crystal & symmetry & case & functional & remark & volume [Å³ per atom] & measured \\
\hline
LaMnGe & P4/nmm & -2% uniaxial strain along [001] & r²SCAN & doubtful: it relaxed to a cell whose proportions differ from the given one's by over 8% & 22.9 & - \\
InGa4N2As3 & R3m & -2.4% uniaxial strain along [11-20] & GGA-PBEsol & - & 18.7 & - \\
Ti3FeTe6 & R-3 & - & HISS & - & 23.8 & - \\
wurtzite HgTe & P63mc & - & AM05 & - & 35.3 & HgTe (F-43m): volume = 33.50 Å³/atom (diffraction) \\
TiNiPt2AlGa & Pmm2 & Pmm2 ordered phase, 50% dissimilar pairs & MACE-MPA-0 (machine-learned potential) & - & 14.4 & - \\
CrPt12Zn3 & P4/mmm & -1% biaxial strain in the (001) plane & GGA-PBEsol & - & 14.4 & - \\
Cd4Zn4Se7Te & P3m1 & - & r²SCAN & - & 26.5 & - \\
Ba2VO3H & Immm & at a pressure of 3 GPa & PET-OMat-S (machine-learned potential) & - & 15.2 & - \\
PbAgTeF & P4/nmm & - & SevenNet-l3i5 (machine-learned potential) & - & 23.6 & - \\
Zn2CdSe3 & Cmc21 & - & GGA-PBEsol & - & 24.2 & - \\
AuCu4Ni2 & P-1 & - & HSE & - & 12.3 & - \\
SrPdCu4 & P-6m2 & biaxial ε∥ = +0.75%, (0001) plane & N12 & - & 16.4 & - \\
NiFe3 & R-3m & - & GGA-PBEsol & - & 11.0 & - \\
Ca4Sn2S3O5 & Pm & biaxial ε∥ = -0.5%, (001) plane & HSE & - & 17.3 & - \\
CsCl-type InSe & Pm-3m & - & r²SCAN & - & 23.3 & - \\
C12H28NiP2Se4 & P21/c & at 4.5 GPa & r2SCAN+rVV10 & - & 8.5 & C12H28NiP2Se4 (P21/c) at ambient pressure: volume = 10.85 Å³/atom (100 K, diffraction) \\